Formula  Space group  Method  Remark  net magnetization [μB per atom]  lab value
Co₃Al₂Si₃O₁₂  Ia3̄d, cubic  optB86b-vdW  in its own antiferromagnetic order  0.00  -
Ti₃GeC₂  P6₃/mmc, hexagonal  DFT (PBE)  -  0.00  -
C15 Laves phase CeIr₂  -  RPBE  -  0.00  -
Ti₂Ga  P6₃/mmc, hexagonal  rev-vdW-DF2  -  0.00  -
scacchite (MnCl2)  R-3m  revPBE  in its own antiferromagnetic order  0.00  -
rock-salt EuS  Fm-3m  revPBE  -  3.50  net moment 3.5 μB/atom (roughly, at a low temperature, by SQUID magnetometry, on a sintered polycrystal)
NaCeP₂Se₆  P2₁/c, monoclinic  vdW-DF-cx  -  0.10  -